Calculated properties

As4CdGa4Se [R3m], +3% uniaxial strain along [11-20], other dimensions held | CHGNet 0.3.0+D3(BJ) (machine-learned potential) | E(ε) − E(0) 3.137 meV per atom | uniaxial stress σ (positive in tension) 1.349 GPa
C20H28Cl2O4 [P21/c] | r²SCAN+D3(BJ) | bulk modulus B 11 GPa
Rh2O3(III)-type indium oxide | r2SCAN | atomic volume 12.5 Å³/atom [lab value: In2O3 (R-3c): volume 12.61 Å³/atom (diffraction)]
Hf2IrRu [Fm-3m] | rev-vdW-DF2 | atomic volume 17.1 Å³/atom